Computed values

- ytterbium oxysulfide in P3̄m1, No. 164, at 3 GPa: HSE second-order elastic constant C13 94.82 GPa, second-order elastic constant C33 248.2 GPa, second-order elastic constant C44 98.08 GPa, ν_VRH 0.270, polycrystalline P-wave velocity 5.378 km/s, shear sound speed (polycrystalline) 3.019 km/s
- ordered GaTe₀.₁₂₅Se₀.₅S₀.₃₇₅ in P3m1, No. 156, -0.8% biaxial strain in the (0001) plane: rev-vdW-DF2 energy difference ΔE with respect to the unstrained lattice 1.240 meV/atom, ⟨σ∥⟩ (tension positive) -0.917 GPa
- V₄RhPt in F4̄3m, No. 216: PET-OMat-S (machine-learned potential) K0 190 GPa
- CsSe3 in P-1, +2.4% uniaxial strain along [001], other dimensions held: HSE computed electronic band gap 1.82 eV
- Sr₂Fe₂OSe₂F₂ in I4/mmm, No. 139, spins alternating (101) planes: DFT-LDA magnetic moment per atom 0.00 μ_B/atom
- SeO2 in P42/mbc, -2.4% uniaxial strain along [100]: r2SCAN+D3(BJ) c-axis length 5.071 Å, ρ_calc 4.270 g cm⁻³, ⟨dNN⟩ 1.694 Å, minimum distance from O to its nearest neighbors 1.638 Å, first-shell O bond distance (max.) 1.809 Å, mean transverse strain ε_trans 0.790 % [expt.: unstrained SeO2 (downeyite, P42/mbc): density = 4.161 g/cm³ (X-ray); unstrained SeO2 (tetragonal, P42/mbc): a = 8.353, c = 5.051 Å]
- Ru₄Co₂PtNi in Amm2, No. 38: r2SCAN+rVV10 density of electronic states g(E) within roughly 0.2 eV on either side of the Fermi level 0.975 states/eV per atom, spin polarization near the Fermi level 13.25 %, maximum spin magnetic moment on a single atom 1.868 μ_B
- C5H10N10O2 in P-1, at 1 GPa: r2SCAN+D3(BJ)-ATM mean atomic volume 9.5 Å³ per atom [expt.: C5H10N10O2 (P-1) at ambient pressure: volume = 10.41 Å³/atom (100 K, diffraction)]
- FeSn₅ in I4/mcm, No. 140: PET-OMat-S (machine-learned potential) K0 51 GPa
- AgScF4 in P4/mmm: DFT-LDA computed smallest valence-to-conduction band gap at the same k-point 2.488 eV
- BaTi2O5 in Pnma, +1.5% biaxial strain in the (100) plane, other dimensions held: MACE-MPA-0 (machine-learned potential) energy difference ΔE with respect to the unstrained lattice 4.637 meV/atom, ⟨σ∥⟩ (tension positive) 3.237 GPa
- C₂H₆Hg₂O₆Te₂ in C2/c, No. 15, at 6 GPa: HSE06+D3 computed electronic band gap 2.89 eV
- YInIr₂O₇ in Imma, No. 74: SevenNet-l3i5 (machine-learned potential) K0 190 GPa
- In6MoO12 in R-3: GGA-PBEsol ΔEf -1.69 eV atom⁻¹
- Hf₂WS₅Te in P3m1, No. 156: r2SCAN+rVV10 second-order elastic constant C44 13.55 GPa, ν_VRH 0.220
- K₂CdSnCl₆ in R3, No. 146: GGA-PBEsol ΔEf -1.47 eV atom⁻¹